compound	space group	system	functional	remark	result	expt.
Fe3Ir	P4/mmm	(001)-plane biaxial strain: +2.4%	PBEsol	-	DOS near EF (about ±0.2 eV) 0.768 states/eV per atom; average band velocity magnitude at EF 3.143 10⁵ m/s; spin polarisation near the Fermi level -9.50 %; largest atomic spin magnetic moment 2.719 Bohr magnetons; strain energy 11.36 meV per atom; half-trace of the in-plane stress tensor (compression negative) 6.246 GPa	-
Sc3Ni4Zn2	C2/m	-	PBEsol	-	lowest optical-branch frequency at the BZ center (negative for an imaginary mode) 70.70 cm-1	-
Ba4Ca2SnGeTe8	C2/m	under +1.5% shear between [001] and [010]	GLLB-SC	doubtful	harmonic mean of the directional hole effective masses 0.897 m0	-
La2NiAlO6	R-3	-	HSE12	-	largest atomic spin magnetic moment 1.281 Bohr magnetons	-
rh-In2O3	-	-	LDA	-	theoretical VBM–CBM gap 1.12 eV	band gap = 3.0 eV (corundum type, approximate)
Yb3Ag2HgGe3	Amm2	-	HSE06	-	theoretical VBM–CBM gap 0.00 eV	-
β-SbO2	-	-	evGW0@r2SCAN	-	theoretical minimum direct band gap 4.371 eV	SbO2 (Pna21): band gap = 3.26 eV (powder, UV-vis absorption at room temperature)
CGa4Br6O	R3m	pressure: 1 GPa	HSE06+D3	-	volume 28.1 Å³/atom	-
NaAlGeSe4	I-4	constrained to the AgAlGeSe4 lattice	PET-OMAD-S (machine-learned potential)	-	B0 37 GPa	-
La5P4Sb	C2/m	(001)-plane biaxial strain: +0.5%	PBEsol	-	maximum first-shell bond length around antimony 3.170 angstrom; εzz (z normal to the (001) plane) -0.358 %	-
Ta4RhSi	I422	-	r2SCAN	-	C33 364.5 GPa; C44 103.4 GPa; Poisson's ratio (Voigt–Reuss–Hill average) 0.323; polycrystalline longitudinal sound velocity 4.995 km/s; shear sound speed (polycrystalline) 2.556 km/s; elastic Debye temperature θD 334.3 K	-
K2PdF3Cl	Amm2	-	r2SCAN	doubtful: two programs disagree under PBEsol	real refractive index (193 nm) 1.059	-
Pb2CdO2I2	C2/m	-	rVV10	-	B0 34 GPa	-
EuHCl	P4/nmm	-1% uniaxial strain along [110]	PBE0	-	theoretical VBM–CBM gap 2.66 eV	-
Rb2TlPO4	Imm2	constrained to the K2TlPO4 lattice	HSE06	-	theoretical VBM–CBM gap 5.18 eV	-
Ir4N	Pm-3m	-	r2SCAN	-	DOS near EF (about ±0.2 eV) 1.408 states/eV per atom; C44 30.53 GPa	-